{"formula": "PtCuPS2", "sg": "Cmc21", "xc": "hybrid DFT (HSE06)", "calculated energy gap [eV]": 0.73}
{"formula": "RuGa2", "sg": "Fddd", "case": "+0.5% biaxial strain in the (001) plane", "measured": "unstrained RuGa2 (Fddd): optical gap 0.85 eV (300 K, direct)", "xc": "hybrid DFT (HSE06)", "calculated energy gap [eV]": 0.64}
{"formula": "Ti2CoPd2Si4", "sg": "P-3m1", "case": "+1.6% uniaxial strain along [11-20], other dimensions held", "xc": "DFT (LDA)", "calculated energy gap [eV]": 0.00}
{"formula": "Mo3Se4Te2", "sg": "P3m1", "xc": "r²SCANh", "calculated energy gap [eV]": 1.07}
{"formula": "Ag2CdSnSTe3", "sg": "Cc", "xc": "hybrid DFT (HSE06)", "calculated energy gap [eV]": 0.61}
{"formula": "Ga2AlB2As5", "sg": "Cm", "case": "under biaxial strain of +1% in the (010) plane, other dimensions fixed", "xc": "vdW-DF-cx", "calculated energy gap [eV]": 0.45}
{"formula": "tellurium", "sg": "R-3", "case": "at 1 GPa", "measured": "Te (P3121) at ambient pressure: band gap 0.35 eV (300 K)", "xc": "DFT (r2SCAN)", "calculated energy gap [eV]": 0.57}
{"formula": "arsenic(III) sulfide", "sg": "Pnma", "measured": "As2S3 (phase not stated): band gap 2.44 eV", "xc": "r²SCANh", "calculated energy gap [eV]": 1.79}
{"formula": "Ba2GdSbO6 double perovskite", "measured": "band gap 4.46 eV (UV-Vis reflectance)", "xc": "DD-r²SCANH", "calculated energy gap [eV]": 6.55}
{"formula": "NaSrHfNbO6", "sg": "P4/nmm", "xc": "DFT-PBEsol", "calculated energy gap [eV]": 1.05}
{"formula": "PdNO2F6", "sg": "Cmmm", "xc": "SCAN", "calculated energy gap [eV]": 0.00}
{"formula": "SrCaAu2Ga2", "sg": "P-3m1", "case": "-2% uniaxial strain parallel to [0001]", "xc": "rSCAN", "calculated energy gap [eV]": 0.00}
{"formula": "MnCo2Sn", "sg": "Fm-3m", "case": "+1.5% biaxial strain in the (111) plane", "xc": "HSEsol", "calculated energy gap [eV]": 0.00}
{"formula": "CsScS2", "sg": "P63/mmc", "case": "at 2 GPa", "xc": "DD-RSH-CAM", "calculated energy gap [eV]": 3.19}
{"formula": "GeC2N2Se2", "sg": "P-1", "xc": "evGW0@r²SCAN", "calculated energy gap [eV]": 3.52}
{"formula": "Ca3SeO6", "sg": "R-3", "xc": "DFT (r2SCAN)", "calculated energy gap [eV]": 3.62}